Calculated properties

Q: What does r2SCANh give for Ga15PN16 in No. 229?
A: The ΔEf is -0.09 eV per atom.

Task: estimate the r2SCAN+rVV10 result for Hg2BeTe3 in No. 9.
Answer: ΔEf -0.24 eV per atom

Task: estimate the r2SCAN+U result for Cr4Sn3(CPO4)(PO4)7 in No. 8.
Answer: ΔEf -2.13 eV per atom

Task: estimate the r2SCAN+rVV10 result for MnSbSe4 in No. 12.
Answer: ΔEf -0.42 eV per atom

Task: estimate the r2SCAN result for Mn2Fe3Ga3 in Pmmm.
Answer: ΔEf -0.13 eV per atom

Task: estimate the r2SCAN result for Al2SeO6 in No. 58.
Answer: ΔEf -2.10 eV per atom

Q: What does r2SCAN give for Ba8Bi15NbO48 in No. 149?
A: The ΔEf is -1.59 eV per atom.

Task: estimate the HSE06 result for calcium diselenite in No. 61.
Answer: ΔEf -1.46 eV per atom

Task: estimate the r2SCAN result for SmCuIn in No. 189.
Answer: ΔEf -0.49 eV per atom

Task: estimate the r2SCAN result for La3BiTe2 in No. 65.
Answer: ΔEf -1.68 eV per atom

Task: estimate the r2SCAN result for Sm3GaC in No. 221.
Answer: ΔEf -0.45 eV per atom

Task: estimate the HSE06 result for SrSnTeO6 in No. 149.
Answer: ΔEf -1.81 eV per atom

Q: What does r2SCAN give for Nb5Ga3 in No. 140?
A: The ΔEf is -0.41 eV per atom.
When it is measured, the formation enthalpy is -212 kJ/mol (powder, high-temperature direct synthesis calorimetry).

Q: What does r2SCAN give for Co7PdSi16 in No. 225?
A: The ΔEf is -0.38 eV per atom.

Task: estimate the r2SCAN result for V2Mo13 in P-1.
Answer: ΔEf -0.07 eV per atom

Q: What does r2SCAN give for LaNi2Ga3 in No. 191?
A: The ΔEf is -0.57 eV per atom.

Q: What does r2SCANh give for Ag2CdSiS4 in Pmn21?
A: The ΔEf is -0.61 eV per atom.

Task: estimate the HSE06 result for CsTe2O6 in No. 166.
Answer: ΔEf -1.13 eV per atom

Q: What does r2SCAN give for HfMn6Ga2Sn4 in No. 191?
A: The ΔEf is -0.15 eV per atom.

Q: What does r2SCAN give for Hf6N in No. 162?
A: The ΔEf is -0.60 eV per atom.

Q: What does r2SCAN+rVV10 give for Cd6SiTe8 in F-43m?
A: The ΔEf is -0.36 eV per atom.

Task: estimate the r2SCAN+rVV10 result for Y2TeSe2 in Pnma.
Answer: ΔEf -1.98 eV per atom

Task: estimate the r2SCAN result for Ru63Te in No. 42 (non-spin-polarized).
Answer: ΔEf 0.03 eV per atom

Task: estimate the r2SCAN result for SrRh6As4 in No. 187.
Answer: ΔEf -0.68 eV per atom